First-principles data

formula  space group  theory  remark  result  lab value
monoclinic Ge2 Mg3 Sr1  C2/m  r2SCAN meta-GGA  -  density of states at the Fermi level 0.29 per eV per atom  -
BaSrPd4In2  P-6m2  r2SCAN meta-GGA  -  avg. Bader charge (Ba) 1.27 e; avg. Bader charge (Sr) 1.40 e; avg. Bader charge (Pd) -0.79 e; avg. Bader charge (In) 0.25 e  -
triclinic Ac2 Np1 O8 U1  P-1  r²SCAN shifted to the HSE06 gap  -  index of refraction at 37° to the b-axis for a wavelength of 589 nm 2.01; principal refractive index at 589 nm (39° from a) 2.24; refractive index n for 589 nm light polarised at 46° to the c axis 2.31  -
hexagonal Se8 Ta4 Ti1  P63/mmc  r2SCAN meta-GGA  -  m(Ti) 0.78 Bohr magnetons  -
monoclinic Ag2 Ba1 F6 Ni1  P21/c  r²SCAN+U  -  elastic stiffness constant C11 81.5 GPa; elastic stiffness constant C12 66.4 GPa; elastic stiffness constant C13 47.4 GPa; elastic stiffness constant C22 103 GPa; elastic stiffness constant C23 57.6 GPa; elastic stiffness constant C33 86.8 GPa  -
orthorhombic Ca2 Mo1 N4 Zn1  Pmn21  r2SCAN meta-GGA  -  E_hull 41 meV/atom; E_coh per atom 4.69 eV atom⁻¹; ρ 4.11 g/cm^3  -
CsKMoSe4  P21/m  r²SCAN+rVV10 shifted to the HSE06 gap  -  refractive index n for 589 nm light polarised at 11° to the c axis 3.10; principal refractive index at 589 nm (28° from a) 3.46; index of refraction for b-polarized light (589 nm) 3.58  -
Nd3MoO7  P212121  r²SCAN+U  -  mean Bader basin volume V_Bader of Nd 16.5 Å3; mean Bader basin volume V_Bader of Mo 9.5 Å3; mean Bader basin volume V_Bader of O 14.1 Å3  -
monoclinic Au2 Te3 Zr1  C2/m  r²SCAN+rVV10  -  elastic stiffness constant C11 100 GPa; elastic stiffness constant C12 33.4 GPa; elastic stiffness constant C13 26.0 GPa; elastic stiffness constant C22 85.7 GPa; elastic stiffness constant C23 35.7 GPa; elastic stiffness constant C33 76.0 GPa  -
monoclinic Ba2 P2 Si1  P21/c  r²SCAN+rVV10  -  n(Ba 5p) per atom summed over filled states 6.0; centre of gravity of the occupied Ba 5p states with respect to the top of the valence band -13.48 eV; n(Si 3p) per atom summed over filled states 3.0; n(P 3p) per atom summed over filled states 4.5; centre of gravity of the occupied P 3p states with respect to the top of the valence band -2.18 eV  -
orthorhombic Ge5 Ni3 Pr2  Ibam  r2SCAN meta-GGA  -  unscreened Drude plasma energy 3.32 eV; unscreened plasma energy (minimum over polarisation directions) 2.53 eV; first (lowest) plasmon energy 16.13 eV; opaque-surface solar absorptance α_sol 43 %; fraction of daylight transmitted by a 10-nm-thick film 24 %; spectral width of the indefinite-permittivity range 0.00 eV  -
monoclinic AgCuSe (silver copper selenide)  Cm  r2SCAN meta-GGA  -  cell volume per atom 20.3 Å³/atom  AgCuSe (Pmmn): volume = 17.57 Å³/atom (diffraction)
orthorhombic B4 Cr1 V1  Immm  r2SCAN meta-GGA  metallic, and in good metals electrons carry most of the heat  B/G 1.11; longitudinal sound velocity 10.0 km s⁻¹; shear-wave speed cs 6.40 km s⁻¹; average speed of sound 7.03 km s⁻¹; Debye temp. 1052 K; minimum lattice thermal conductivity κ_min 3.2 W/m-K  -
hexagonal Co1 Ru2 Sc3 Sn3  P-62m  r2SCAN meta-GGA  -  position of the reflectivity dip 530 nm; dip reflectivity R_dip 46 %  -
orthorhombic Ca2 Cu1 La1 Se4  Cmcm  r²SCAN+rVV10  -  magnitude of CQ(La) 45.9 MHz; highest La NQR frequency 9.49 MHz; electric field gradient (EFG) Vzz at copper nuclei 1.76 ×10²¹ V/m²; η of the EFG at Cu 0.49; magnitude of CQ(Cu) 9.38 MHz; highest Cu NQR frequency 4.88 MHz  -
monoclinic As1 Pt1 Te2 Y4  P2/m  r²SCAN+rVV10  -  elastic stiffness constant C11 110 GPa; elastic stiffness constant C12 42.3 GPa; elastic stiffness constant C13 54.1 GPa; elastic stiffness constant C22 125 GPa; elastic stiffness constant C23 51.8 GPa; elastic stiffness constant C33 104 GPa  -
monoclinic Ir3 Pt1 Zr4  Pm  r2SCAN meta-GGA  -  mean Bader basin volume V_Bader of Zr 13.2 Å3; mean Bader basin volume V_Bader of Ir 24.0 Å3; mean Bader basin volume V_Bader of Pt 23.7 Å3  -
orthorhombic Ir2 Ti1 Zr1  Cmcm  r2SCAN meta-GGA  -  average interband contribution to Im(ε) in the 800–2500 nm range 27  -
hexagonal Ge1 Ir1 Mg1  P-62m  r2SCAN meta-GGA  -  n(Ir 5d) per atom summed over filled states 8.3; occupied Ir 5d band centre relative to EF -3.06 eV; n(Ge 4s) per atom summed over filled states 1.5; occupied Ge 4s band centre relative to EF -9.78 eV; n(Ge 4p) per atom summed over filled states 3.4; occupied Ge 4p band centre relative to EF -4.10 eV  -
triclinic Ba2V2O7 (barium divanadate)  P-1  HSE06 hybrid DFT  -  calculated energy band gap 5.15 eV  band gap = 3.09 eV (powder, UV-visible absorption edge)
hexagonal Na1 Nb1 S1 Se1  P63mc  r2SCAN meta-GGA  -  shortest Nb–S bond length 2.53 angstrom; shortest Nb–Se bond length 2.62 angstrom; shortest Na–S bond length 2.80 angstrom  -
monoclinic Ba6 S1 Te5  C2/m  r²SCAN+rVV10  -  elastic stiffness constant C11 58.8 GPa; elastic stiffness constant C12 17.7 GPa; elastic stiffness constant C13 25.4 GPa; elastic stiffness constant C22 58.6 GPa; elastic stiffness constant C23 25.3 GPa; elastic stiffness constant C33 51.0 GPa  -
CaSn2O3  Pnma  r²SCAN+rVV10  -  elastic stiffness constant C44 6.7 GPa; elastic stiffness constant C55 33.2 GPa; elastic stiffness constant C66 13.3 GPa  -
hexagonal Al1 Ce3 Mn1 S7  P63  r²SCAN shifted to the HSE06 gap  -  index of refraction at 589 nm for light polarized perpendicular to the c-axis 2.44; refractive index along the c axis at 589 nm 2.43  -